1. MnFe2Ni3 (#51), +1.5% uniaxial strain along [001]: PET-OMat-S (machine-learned potential) volume 11.3 Å³ per atom
2. CuPt-ordered GaP0.5As0.5 (#160), +1.5% biaxial strain in the (0001) plane: PET-MAD-S 1.6 (machine-learned potential) volume 22.0 Å³ per atom
3. Mg2PtPb (#194): DFT-PBEsol volume 20.4 Å³ per atom
4. ordered AlAs0.75Sb0.25 (#25): LAK volume 25.2 Å³ per atom
5. BaSrHf2O6 (#25), +3.6% uniaxial strain along [001]: PET-OMAD-S (machine-learned potential) volume 14.3 Å³ per atom
6. SnCSi2O8 (#6): MACE-MPA-0 (machine-learned potential) volume 11.6 Å³ per atom
7. TiTa (#164): EAM (force field) volume 17.8 Å³ per atom
8. Na3As-type Na3Sb, +1.2% biaxial strain in the (11-20) plane: SevenNet-l3i5 (machine-learned potential) volume 30.4 Å³ per atom [expt.: unstrained Na3Sb (P63/mmc): volume = 29.48 Å³/atom (diffraction)]
9. Ti2NbMoO8 (#6): DFT-PBE volume 11.2 Å³ per atom
10. RuO2 (P42/mnm), +2.4% biaxial strain in the (001) plane: GFN1-xTB (tight binding) volume 10.9 Å³ per atom [expt.: unstrained RuO2 (P42/mnm): volume = 10.45 Å³/atom (diffraction)]
11. NaBiSe2 (#160): DFT-PBEsol volume 33.5 Å³ per atom
12. CdZnSn2O6 (#146): MACE-MPA-0 (machine-learned potential) volume 12.7 Å³ per atom
13. ordered Zr0.25Ti0.75Se2 (#115), -2% biaxial strain in the (100) plane: DFT-PBEsol volume 21.6 Å³ per atom
14. ordered Mg0.25Zn0.75O (#156), -2.4% biaxial strain in the (11-20) plane: DFT-PBEsol volume 11.6 Å³ per atom
15. MgZnCr2O8 (#3): PET-OMat-S (machine-learned potential) volume 10.4 Å³ per atom
16. In3Se2S (#8), +2% biaxial strain in the (100) plane: DFT (LDA) volume 27.9 Å³ per atom